First-principles data

GeSSe, sheet, isotropic in-plane strain of -1.6%
functional: DFT-r2SCAN
energy relative to the unstrained structure: 7.245 meV/atom
average in-plane stress (tensile positive): -2.039 N/m

ordered InTe0.25Se0.5S0.25 in P3m1
functional: SevenNet-l3i5+D3(BJ) (machine-learned potential)
remark: without LO-TO splitting
highest optical phonon frequency at Γ: 256 1/cm

In4ScLa3 in I4mm
functional: MS2
DOS at EF: 0.961 states/eV per atom

FeNi in Fmmm
functional: MACE-MPA-0 (machine-learned potential)
relative energy E_rel (reference: Pmmn ordering): -18.46 meV/atom

BiSbSTe2 in Pm, +2.25% biaxial strain in the (001) plane
functional: B3LYP
calculated bandgap energy: 0.85 eV

AsSbCl3I3 in P3
functional: PBE+D3(BJ)
remark: doubtful
electron band mass: 1.24 mₑ

CuO in P4_2/mmc
functional: PET-MAD-S 1.6 (machine-learned potential)
V/N: 10.7 Å3/atom
expt.: CuO (C2/c): volume = 10.13 Å³/atom (diffraction)

ordered Mg0.5Zn0.5O in C2/m, at the lattice parameters of MgMnO2
functional: r2SCAN+rVV10
harmonic average of the effective mass of holes over crystal directions: 1.176 mₑ

beta-SnS
functional: DFT (LDA)
ΔHf: -0.56 eV/atom
expt.: SnS (Pnma): formation enthalpy = -0.5182 eV/atom (298 K)

ordered PdSe0.5Te0.5 in P-6m2
functional: PBEsol+SOC
average DOS within approximately ±0.2 eV of the Fermi level: 0.552 states/eV per atom

ordered Mg0.25Cd0.5Zn0.25S in I-4
functional: DFT-PBE
static relative permittivity: 9.0

SnCs2Br4Cl2 in I4/mmm
functional: AM05
ΔHf: -1.51 eV/atom

ReVS4 in P-6m2
functional: DFT (LDA)
ΔHf: -0.90 eV/atom

ordered Sn0.25Si0.75C in Amm2
functional: revPBE
harmonic average of the effective mass of holes over crystal directions: 0.453 mₑ

Na6PBi in R-3m, +3.6% (0001) biaxial strain
functional: DFT-PBEsol
energy relative to the unstrained structure: 9.668 meV/atom
avg. in-plane stress (+ = tension): 1.858 GPa

Ag3NO4 in P-43n
functional: DFT-r2SCAN
remark: without LO-TO splitting
highest optical phonon frequency at Γ: 850 1/cm

ordered In0.75Ga0.25Te0.5Se0.5 in P3m1, -4.5% strain applied along the [1-100] axis
functional: r2SCAN+rVV10
remark: without LO-TO splitting
highest optical phonon frequency at Γ: 256 1/cm

SrPbNb2O6 in P4/mmm
functional: r2SCAN+rVV10
calculated bandgap energy: 0.00 eV

AlGa2As3 in Imm2, +3% (001) biaxial strain
functional: DFT-PBEsol
min. optical phonon freq. at Γ (imag. as negative): 76.85 1/cm

Pt2FeMn in I-4m2, -1.5% strain along the [001] axis, no transverse cell relaxation
functional: DFT-PBE
net magnetization: 0.14 μ_B/atom

Pt6FeMn in P4/mmm, +1.5% strain applied along the [110] axis
functional: r2SCAN+rVV10
net magnetization: 1.18 μ_B/atom

Ni3CoSi4 in Pmc2_1, +2.4% (001) biaxial strain
functional: DFT-r2SCAN
average DOS within approximately ±0.4 eV of the Fermi level: 0.292 states/eV per atom

TaWN2 in Cm, -1.6% biaxial strain in the (001) plane
functional: DFT-PBEsol
average DOS within approximately ±0.4 eV of the Fermi level: 0.377 states/eV per atom
energy relative to the unstrained structure: 11.06 meV/atom
avg. in-plane stress (+ = tension): -9.038 GPa

AlBiFe2O6 in R3
functional: DFT-PBEsol
lattice parameter along the a axis: 5.198 Å
lattice parameter c: 13.86 Å
ρ_calc: 6.815 g cm⁻³
mean distance to the closest neighbouring atom: 1.965 Å
minimum first-shell coordination distance d_min of O: 1.910 Å
longest O–neighbour distance in the first coordination sphere: 2.122 Å

CoCrCl6, sheet, +2% uniaxial strain along a shortest lattice vector
functional: DFT-PBEsol
mean distance to the closest neighbouring atom: 2.243 Å
thickness between the outermost atoms: 2.575 Å
minimum first-shell coordination distance d_min of Cl: 2.230 Å
longest Cl–neighbour distance in the first coordination sphere: 2.325 Å
transverse in-plane strain ε_trans: -0.500 %

MoW2HfN4 in P-3m1, +1.5% (10-10) biaxial strain
functional: DFT-r2SCAN
V/N: 10.6 Å3/atom

Os7Gd4Ge6 in Im-3m
functional: PBE+U
ΔHf: -0.35 eV/atom

Al2SeS, sheet
functional: optB88-vdW
electron affinity: 4.08 eV

ordered Zr0.5Ti0.5O2 in P6_3mc
functional: DFT-PBEsol
ρ_calc: 2.066 g cm⁻³
mean distance to the closest neighbouring atom: 1.830 Å
lattice parameter along the a axis: 6.138 Å
lattice parameter c: 10.01 Å
average distance from the Zr site to its 4 nearest neighbors: 1.951 Å
expt.: Zr0.5Ti0.5O2 (orthorhombic, Pbcn): density = 5.15 g/cm³ (theoretical density from unit cell)

perovskite MgGeO3 in Pnma, +0.5% biaxial strain in the (001) plane
functional: DFT-PBEsol
lattice parameter along the a axis: 5.169 Å
b: 7.287 Å
lattice parameter c: 4.946 Å
ρ_calc: 5.167 g cm⁻³
mean distance to the closest neighbouring atom: 1.931 Å
minimum first-shell coordination distance d_min of Mg: 2.036 Å
expt.: unstrained MgGeO3 (ilmenite, R-3): density = 4.97 g/cm³

Sn4Au2NiCo in C2/m
functional: DFT-PBEsol
average DOS within approximately ±0.2 eV of the Fermi level: 0.513 states/eV per atom

ordered Sn0.125Ge0.875 in R3
functional: DFT-PBE
V/N: 23.2 Å3/atom